| Crystal | Symmetry | Case | Functional | Remark | Result | experimental value |
|---|---|---|---|---|---|---|
| CaSnC2O6 | R-3, No. 148 | (0001)-plane biaxial strain: -1.5% | DFT-HSE06 | - | conduction-band effective mass 1.08 m_0 | - |
| platinum dibismuthide | C2/m, No. 12 | - | SevenNet-l3i5 (machine-learned potential) | - | ΔEf -0.24 eV per atom | - |
| Co5CuAl4 | P4/mmm, No. 123 | - | PET-OMat-S (machine-learned potential) | - | atomic volume 11.5 Å^3/atom | - |
| Hf3Ta2WN6 | P3m1, No. 156 | - | SevenNet-l3i5 (machine-learned potential) | - | modulus of rigidity (Hill average) 113.2 GPa; Hill Young's modulus EH 301.4 GPa; elastic tensor component C11 459.9 GPa; elastic tensor component C12 234.2 GPa; elastic tensor component C13 217.8 GPa; elastic tensor component C33 427.4 GPa | - |
| Zr3W3C5 | Cm, No. 8 | +2% (001) biaxial strain, out-of-plane dimension fixed | LAK | - | density of states within about 0.4 eV of the Fermi energy 0.372 states/eV per atom | - |
| MnFe5CoGe | P2/m, No. 10 | (100)-plane biaxial strain: +3% | DFT-HSE06 | - | calculated VBM–CBM gap 0.00 eV | - |
| Co2Al5 | R-3m, No. 166 | magnetic ordering: ferromagnetic | DFT-r2SCAN | - | density of states within about 0.4 eV of the Fermi energy 0.497 states/eV per atom; near-EF spin polarization -31.81 %; largest local magnetic moment (spin contribution) 0.951 μB | - |
| BaCaTi2O6 | Amm2 | -3% biaxial strain in the (010) plane | DFT-r2SCAN | - | harmonic mean of the directional hole effective masses 1.216 m_0; E(ε) − E(0) 26.15 meV per atom; mean in-plane stress σ∥ (positive = tensile) -11.87 GPa | - |
| PdPtB | Cm, No. 8 | - | PET-MAD-S 1.6 (machine-learned potential) | - | shear sound speed (polycrystalline) 1.601 km s⁻¹; elastic Debye temperature θD 230.0 K | - |
| MgSn3O4 | P4mm | at 1 GPa | DFT-HSE06 | - | calculated VBM–CBM gap 1.30 eV | - |
| ordered CdS0.5Se0.5 | R3m, No. 160 | - | rVV10 | doubtful: the cell is unstable against strain in DFT | elastic tensor component C11 88.99 GPa; elastic tensor component C12 53.09 GPa; elastic tensor component C13 40.49 GPa; elastic tensor component C33 128.9 GPa; elastic tensor component C44 -53.63 GPa | - |
| SiC | P3m1 | - | DFT-r2SCAN | - | bulk modulus B 216 GPa | SiC (zinc-blende (B3, 3C), F-43m): bulk modulus = 221 GPa (powder, 300 K, in situ synchrotron XRD) |
| Ag2ZnBr2I2 | P1 | - | r2SCAN+SOC | - | atomic volume 32.9 Å^3/atom | - |
| Mg4Rh2PtAu | R-3m | +1% biaxial strain in the (0001) plane, other dimensions held | PET-OMAD-S (machine-learned potential) | - | E(ε) − E(0) 2.658 meV per atom; mean in-plane stress σ∥ (positive = tensile) 2.735 GPa | - |
| PtAg3Cu4 | Pmm2, No. 25 | (010)-plane biaxial strain: -0.75% | AM05 | - | density of states within about 0.2 eV of the Fermi energy 0.247 states/eV per atom | - |
| C18H16Cl2N4Pd | P-1 | at 0.5 GPa | PET-OMat-S+D3(BJ) (machine-learned potential) | - | atomic volume 10.1 Å^3/atom | C18H16Cl2N4Pd (P-1) at ambient pressure: volume = 10.83 Å³/atom (293 K, diffraction) |
| Hg7S2Se2Te3 | R3m, No. 160 | - | DFT-HSE06 | - | calculated VBM–CBM gap 0.00 eV | - |
| Au3Cu | Pmmn, No. 59 | (001)-plane biaxial strain: +1.6% | DFT-r2SCAN | - | lattice parameter a 4.767 Å; b 5.682 Å; lattice constant c 4.831 Å; density ρ 16.61 g/cm³; mean distance to the closest neighbouring atom 2.777 Å; minimum first-shell distance around Cu 2.786 Å | - |
| La4AsPTe2 | Pmm2, No. 25 | - | DFT-HSE06 | - | calculated VBM–CBM gap 0.00 eV | - |
| Mn2PtIn | F-43m, No. 216 | fixed Mn2CoIn cell | DFT (LDA) | - | total magnetic moment per atom 0.25 μB/atom | unstrained Mn2PtIn (inverse tetragonal Heusler, I-4m2): saturation moment per atom = 0.4 μB (1.8 K, magnetometry) |
| TiW4 | I4/m, No. 87 | - | EAM (force field) | - | elastic tensor component C44 140.0 GPa; ν (Hill average) 0.277; polycrystalline P-wave velocity 5.099 km s⁻¹; shear sound speed (polycrystalline) 2.834 km s⁻¹; elastic Debye temperature θD 371.5 K | - |
| C7H3ClN2O2 | P-1, No. 2 | (001)-plane biaxial strain: +2.25% | r2SCAN+rVV10 | - | atomic volume 12.3 Å^3/atom | unstrained C7H3ClN2O2 (P-1): volume = 12.91 Å³/atom (294 K, diffraction) |
| Cd4MgSTe4 | R3m, No. 160 | - | PET-OMAD-S (machine-learned potential) | - | ΔEf -0.49 eV per atom | - |
| NbPt2Al5 | I4/mmm, No. 139 | - | DFT-r2SCAN | - | density of states within about 0.2 eV of the Fermi energy 0.386 states/eV per atom; modulus of rigidity (Hill average) 71.19 GPa; Hill Young's modulus EH 183.8 GPa; elastic tensor component C11 227.2 GPa; elastic tensor component C12 85.39 GPa; elastic tensor component C13 115.3 GPa | - |
| La4Ge2SSe | Imma | Imma order with 62% unlike pairs | MACE-MPA-0 (machine-learned potential) | - | modulus of rigidity (Hill average) 31.25 GPa; Hill Young's modulus EH 80.04 GPa; maximum zone-centre vibrational frequency of the computational cell 195.7 cm⁻¹; configurational energy (P2/m ordering taken as zero) -13.36 meV per atom; ν (Hill average) 0.281; polycrystalline P-wave velocity 4.203 km s⁻¹ | - |
| FePd3Ni4 | I4/mmm, No. 139 | - | EAM (force field) | - | frequency of the lowest Γ-point optical mode (negative values denote imaginary frequencies) 104.6 cm⁻¹ | - |
| CoPt3 | I4/mmm | - | EAM (force field) | - | atomic volume 13.9 Å^3/atom | CoPt3 (Pm-3m): volume = 14.06 Å³/atom (diffraction) |
| NbPd | P4/mmm, No. 123 | - | MACE-MPA-0 (machine-learned potential) | - | elastic tensor component C44 95.68 GPa; ν (Hill average) 0.342; polycrystalline P-wave velocity 5.254 km s⁻¹; shear sound speed (polycrystalline) 2.575 km s⁻¹; elastic Debye temperature θD 339.1 K | - |
| VTiTaGe3 | Imm2, No. 44 | - | DFT-r2SCAN | - | maximum first-shell Ge–neighbour separation r_max 2.624 Å | - |
| MoCoGe | P63mc, No. 186 | 6 GPa | mBEEF | doubtful: it includes the strain energy of another functional's geometry | enthalpy difference with respect to the Pnma structure 102.7 meV per atom | - |
| Lu3Ru2Zn4 | C2/m, No. 12 | - | DFT-HSE06 | - | calculated VBM–CBM gap 0.00 eV | - |
| Ba2TlPCl2 | P-6m2, No. 187 | (0001)-plane biaxial strain: +1.5% | MACE-MPA-0 (machine-learned potential) | - | atomic volume 36.9 Å^3/atom | - |